crystal; symmetry; system; experiment; theory; remark; result
CsTl3Cl4; Im-3m; -; -; r2SCAN+rVV10; -; volume 29.0 Å3/atom
CsZr2As3; P-3m1; face: (0 0 1); -; a learned potential, on slabs that it relaxed and DFT didn't; -; "Wulff-averaged surface energy from slabs optimized by a machine learning interatomic potential without DFT relaxation 0.65 J/m^2; relative area of the predominant {hkl} family on the equilibrium crystal shape (ECS), from MLIP-optimized slabs without DFT reoptimization 33 %; flatness of the equilibrium crystal shape from slabs relaxed with a machine-learning potential rather than DFT 1.36; equilibrium morphology elongation (slabs optimised with an ML potential, not with DFT) 1; Wulff shape sphericity (MLIP-relaxed slabs, no DFT relaxation) 0.89; Wulff area fraction of {001} from slabs relaxed with a machine-learned potential and not with DFT 27 %"
Ru: the Ru(0001) surface with 1 Cl, 1 O and 2 H added, structure 914c99; -; -; -; DFT-r2SCAN; -; net change in energy since the start -0.31 eV
AcOBr; P4/nmm; -; volume = 22.62 Å³/atom (diffraction); r2SCAN+rVV10; -; volume 23.0 Å3/atom
Hg in Al12Ga20In4N36; -; -; -; VASP (PBE+U); -; "hole capture barrier 0.240 eV; photoluminescence (PL) transition energy 2.15 eV"
PaIrZn; Pnma; -; -; the learned potential PET-MAD, at its own relaxed structure and not DFT's; -; "MLIP-relaxed volume 18.86 Å3/atom; MLIP formation energy (MLIP-relaxed structures) -0.901 eV atom⁻¹; energy relative to competing phases from a machine-learning potential at its own optimized geometries -4 meV/atom"
K2H2TeO5; P-1; -; -; DFT-r2SCAN; -; "mass density 3.42 g/cm^3; decomposition energy ΔEd (compound minus competing phases) 4 meV/atom; E_coh 3.69 eV atom⁻¹"
2H-TaTe2; -; -; TaTe2 (C2/m): band gap = 0 eV (metallic, no gap); r2SCAN+rVV10; -; calculated band gap Eg 0.00 eV
ZrGaSi2; Cmcm; no spin; -; DFT-r2SCAN; -; calculated band gap Eg 0.00 eV
ThRuAl; P-62m; -; -; DFT-r2SCAN; -; formation energy per atom -0.65 eV atom⁻¹
layer of silicon 20 nm thick, doped with 7.5×10²⁰ cm⁻³ phosphorus on a substrate with 1×10¹⁸ cm⁻³ boron and held at 1250 °C for 0.0047 s with the interstitial concentration scaled by a factor of 0.68; -; -; -; VASP (r2SCAN) with the Fermi model; -; "drive-in distance 14.7 nm; Rs 187 Ω/sq; junction abruptness 1.25 nm/decade; active dopant concentration at zero depth 33.0 10¹⁹ cm⁻³"
FER-type SiO2 at 261 K and 2.1 bar; -; Kr alone; -; our DFT code (r2SCAN-D4); -; log₁₀[KH/(mmol g⁻¹ bar⁻¹)] 1.27
HfO2: the (−111) surface of monoclinic HfO2 with 3 O and 2 H added, structure e80cf7; -; -; -; our DFT code (PBEsol); -; net change in energy since the start -1.52 eV
GaAlO3; R3c; -; -; DFT-r2SCAN; -; magnetic moment per atom 0.00 Bohr magnetons per atom
NbGeB; Cmcm; -; -; r2SCAN+rVV10; -; formation energy per atom -0.47 eV atom⁻¹
Tl2Zn3O4; C2/c; -; -; DFT-HSE06; -; calculated band gap Eg 2.46 eV
Ti2Os; I4/mmm; -; -; DFT-PBE; -; volume 15.5 Å3/atom
Ca2YMg4Ge4; Immm; -; -; DFT-r2SCAN; -; volume 22.0 Å3/atom
TbSc2Ni3Sb3; Imm2; -; -; DFT-r2SCAN; -; "mass density 7.47 g/cm^3; decomposition energy ΔEd (compound minus competing phases) 14 meV/atom"
PbI2; P4/nmm; -; PbI2 (R-3m): volume = 41.84 Å³/atom (diffraction); r2SCAN+rVV10; -; volume 38.4 Å3/atom
PbSnF8; Cmmm; -; -; r2SCAN+rVV10; -; magnetic moment per atom 0.00 Bohr magnetons per atom
Li2Sr3Rh7(0001) surface; R-3m; -; -; DFT-r2SCAN; -; E_surf 0.99 J/m^2
W12HgC11; P-6m2; -; -; DFT-r2SCAN; -; volume 11.0 Å3/atom
YF3; P6_3/mmc; -; YF3 (Pnma): volume = 11.96 Å³/atom (diffraction); DFT-r2SCAN; -; volume 11.5 Å3/atom
grossular (Ca3Al2Si3O12); -; -; -; a hybrid's calculation of manganese's light (HSE06 ΔSCF on r2SCAN+U's structure, scaled to measurement); -; Mn²⁺ emission energy 2.15 eV
Pd on Pd(100) at −2% strain, at 450 K and 0.1 ML/s; -; -; -; PBE barriers and bonds in kinetic Monte Carlo; -; "log₁₀ of the island density N in cm⁻² 12.24; seed-layer fraction not covered at 1 monolayers 7.15 %"
MgO; -; -; -; the RPA on a surface (on PBE's orbitals, with r2SCAN's relaxation); -; γ_RPA 1.08 J/m^2
ThNCl; P4/nmm; -; -; r2SCAN+D4; -; magnetic moment per atom 0.00 Bohr magnetons per atom
germanium (dopant: gallium, concentration: 10^20.2 atoms/cm³, growth temperature: 900 °C); -; -; -; our DFT code (r2SCAN); in holes, at the solubility limit; log₁₀(doping limit/cm⁻³) 20.94
ZnGeO3; C2/m; -; -; DFT-HSE06; -; "calculated smallest valence-to-conduction band separation at the same k-point 4.60 eV; mass density 4.01 g/cm^3"
YGeBr2Cl3; P2_1/m; -; -; r2SCAN+D4; -; magnetic moment per atom 0.00 Bohr magnetons per atom
β-TaON(11-1) surface; -; -; -; band alignment in G0W0 (on r2SCAN's bands); -; "ionization energy (G0W0) 7.39 eV; G0W0 electron affinity of the most stable surface 4.41 eV"